Computed values

As measured, Co0.75Mn0.25 (alloy, Fm-3m) has a saturation moment per atom of 0.5 μB (magnetisation). Calculations on MnCo3 (space group P-6m2) with r2SCAN meta-GGA yield a net magnetization of 2.2 μB per atom.

Calculations on TaVSe5 (space group Pm) (at 3 GPa) with PBE+D3(BJ) yield an a of 6.115 Å, a length of lattice vector b of 3.511 Å, a cell parameter along the c axis of 7.489 Å, a density of 6.583 g/cm3, a mean distance to the closest neighbouring atom of 2.398 Å and a min. Ta–1NN distance of 2.445 Å.

Calculations on rhombohedral VW$_{2}$N$_{3}$ (space group No. 155) with DFT (PBE) yield a DOS near E$_{F}$ (about ±0.2 eV) of 0.556 states/eV per atom, an intraband plasma frequency ω$_{p}$ (isotropic average) of 6.102 eV, a free-carrier plasma energy in the ab plane of 5.886 eV, an intraband plasma energy for polarisation parallel to the c axis of 6.513 eV, a direction-averaged resistivity scaling figure of merit (ρ$_{0λ}$) of 6.867 10⁻¹⁶ Ω m² and a resistivity–mean free path product in the basal plane of 7.320 10⁻¹⁶ Ω m².

With r2SCAN meta-GGA, we obtain for cubic Ba$_{2}$TiRuO$_{6}$ (space group No. 225) a DOS near E$_{F}$ (about ±0.2 eV) of 0.222 states/eV per atom, a spin polarization near the Fermi level of -100 % and a maximum local spin moment of 1.170 μ_B.

Calculations on ordered In0.25Ga0.25Al0.5N (space group #156) (-1% uniaxial strain along [1-100]) with GLLB-SC yield a computed E$_{g}$^dir of 2.337 eV.

With r2SCAN meta-GGA, we obtain for SnSi7C8 (space group Pm) a min. optical phonon freq. at Γ (imag. as negative) of 127.1 1/cm, a relative permittivity ε$_{r}$ (electronic contribution, averaged over directions) of 6.959 and a n$_{∞}$ (orientational average) of 2.638.

In the lab, AlN (F-43m) shows a static permittivity of 8.07 (film, from the ellipsometric dielectric function). Calculations on AlN (space group F-43m) with DFT (PBEsol) yield a low-frequency dielectric constant of 8.

Calculations on TaNbC2 (space group P-6m2) with PET-OMAD-S (machine-learned potential) yield an atomic volume of 13 Å3/atom.

With HSE06 hybrid DFT, we obtain for hexagonal GaVC2 (space group #186) a computed band-gap energy of 0.9 eV.

Calculations on tetragonal LiAgClBr (space group No. 123) (biaxially strained by +2.4% in the (100) plane) with DFT (PBE) yield an energy relative to the unstrained structure of 3.409 meV/atom and a mean in-plane stress σ$_{∥}$ (positive = tensile) of 1.159 GPa.

With DFT (PBEsol), we obtain for Cr4MnFeB4 (space group P4/m) (+0.75% uniaxial strain along [001]) a DOS near E$_{F}$ (about ±0.2 eV) of 0.781 states/eV per atom, a spin polarization near the Fermi level of 4.56 %, a maximum local spin moment of 1.446 μ_B, an energy relative to the unstrained structure of 0.545 meV/atom and a stress along the uniaxial loading direction (positive for tension) of 2.599 GPa.

Calculations on rhombohedral Li$_{4}$MnCo$_{3}$O$_{8}$ (space group No. 166) (biaxially strained by -2% in the (0001) plane) with DFT (PBE) yield a maximum local spin moment of 1.938 μ_B, an energy relative to the unstrained structure of 8.253 meV/atom and a mean in-plane stress σ$_{∥}$ (positive = tensile) of -8.076 GPa.

With r2SCAN meta-GGA, we obtain for orthorhombic Cr$_{4}$OTe$_{3}$Cl$_{4}$ (space group No. 25) a net magnetization of 1.1 μB per atom.

Calculations on tetragonal BaNi$_{2}$As$_{2}$ (uniaxial strain ε = +2.4% along [110]) with DFT (PBE) yield a DOS near E$_{F}$ (about ±0.2 eV) of 0.731 states/eV per atom.

With DFT (PBE), we obtain for cubic FeCo$_{3}$ (space group No. 221) an electronic DOS g(E$_{F}$) of 0.874 states/eV per atom, a mean magnitude of the group velocity on the Fermi surface of 3.543 10⁵ m/s, a spin polarization near the Fermi level of -65.81 % and a maximum local spin moment of 2.322 μ_B.

Calculations on hexagonal ordered Sc$_{0.5}$In$_{0.5}$N (space group No. 187) (uniaxial strain ε = +1.2% along [0001]) with DFT (PBEsol) yield a min. optical phonon freq. at Γ (imag. as negative) of 110.7 1/cm.

With DFT (PBEsol), we obtain for a 2D sheet of ordered MoS$_{1.5}$Se$_{0.5}$ (remark: doubtful) an electron affinity of 4.4 eV.

With rev-vdW-DF2, we obtain for tetragonal MgGeO$_{2}$ (space group No. 99) a density of 3.714 g/cm3, a mean distance to the closest neighbouring atom of 2.031 Å, an a of 3.840 Å, a cell parameter along the c axis of 11.73 Å and an average distance from the Ge site to its 4 nearest neighbors of 2.142 Å.

With PBEsol+D3, we obtain for a sheet of BiSbTe3 (+2.4% biaxial strain in its plane) a computed E$_{g}$^dir of 0.962 eV.

With DFT (PBEsol), we obtain for tetragonal ordered Na$_{0.5}$Li$_{0.5}$H (space group No. 123) a relative permittivity ε$_{r}$ (electronic contribution, averaged over directions) of 3.642, a n$_{∞}$ (orientational average) of 1.908 and an optical anisotropy Δn (n$_{e}$ − n$_{o}$) of -0.014.

Calculations on rhombohedral AgLiSb$_{2}$F$_{12}$ (space group No. 166) with PBE+D3(BJ) yield a computed E$_{g}$^dir of 1.878 eV.

Calculations on beta-Li2TiO3 (space group C2/c) (-1% biaxial strain in the (100) plane) with DFT (PBE) yield a computed E$_{g}$^dir of 3.238 eV.

In experiments on V2O3 (C2/c), the band gap is 0.6 eV (at an unstated temperature). With DFT (PBE), we obtain for corundum-type V$_{2}$O$_{3}$ (space group No. 167) (ferromagnetic) a computed band-gap energy of 0.0 eV.

Measurements on BaSrTi2O6 (alloy, Pm-3m) find a smallest direct gap of 3.96 eV (film, optical transmittance). With PBE0, we obtain for monoclinic BaSrTi$_{2}$O$_{6}$ (space group No. 6) a computed E$_{g}$^dir of 4.872 eV.